When monoclinic Co$_{4}$Ge$_{4}$Ti$_{3}$Zr (space group Pm, #6) is calculated with PET-OMat-S (machine-learned potential), the average volume per atom is 14 Å³ per atom.
When monoclinic Cd$_{4}$PdPt$_{6}$Y$_{4}$Zn (space group Cm, #8) is calculated with DFT-r2SCAN, the average volume per atom is 20 Å³ per atom.
When chalcopyrite zinc germanium arsenide is calculated with DFT-PBEsol, the average volume per atom is 22 Å³ per atom. Experiment gives it a volume of 22.40 Å³/atom (diffraction).
We ran PET-OMat-S (machine-learned potential) on Ga3Al2N2P3 (space group Cm) and found that its average volume per atom is 16 Å³ per atom.
When monoclinic Hf$_{2}$Te$_{8}$TiV (space group C2/m, #12) is calculated with r²SCAN+D3(BJ), the average volume per atom is 28 Å³ per atom.
When cubic CLu$_{4}$O$_{3}$ (space group Pm$\bar{3}$m, #221) is calculated with DFT-r2SCAN, the average volume per atom is 13 Å³ per atom.
We ran DFT-r2SCAN on monoclinic As$_{2}$BaGeSr (space group P2$_{1}$, #4) and found that its average volume per atom is 30 Å³ per atom.
When Zn₄SSeTe₂ (space group I-42m) is calculated with DFT (LDA), the average volume per atom is 24 Å³ per atom.
When ZrScAl6 (space group Fm-3m) is calculated with MACE-MPA-0 (machine-learned potential), the average volume per atom is 17 Å³ per atom.
When orthorhombic TiAs (titanium arsenide) (space group Cmcm, #63) is calculated with PET-MAD-S 1.6 (machine-learned potential), the average volume per atom is 17 Å³ per atom.
We ran vdW-DF-cx on orthorhombic SrZrO$_{3}$ (SZO) (space group Imma, #74) and found that its average volume per atom is 14 Å³ per atom. Experimentally, SrZrO3 (Pnma) has a volume of 13.79 Å³/atom (diffraction).
We ran DFT-PBEsol on Cu4CrFeSi2Se8 (space group Amm2) and found that its average volume per atom is 21 Å³ per atom.
When monoclinic Al$_{2}$C$_{2}$MnMo$_{3}$ (space group Cm, #8) is calculated with PET-OMat-S (machine-learned potential), the average volume per atom is 13 Å³ per atom.
We ran PET-OMat-S (machine-learned potential) on monoclinic LaNa$_{2}$S$_{2}$Te$_{2}$Y (space group P2/m, #10) and found that its average volume per atom is 30 Å³ per atom.
When orthorhombic IrRhTi$_{2}$ (space group Cmcm, #63) is calculated with DFT-PBEsol, the average volume per atom is 15 Å³ per atom.
When KCuSe (space group P63/mmc) is calculated with DFT-r2SCAN, the average volume per atom is 24 Å³ per atom. Experimentally, it has a volume of 24.06 Å³/atom (diffraction).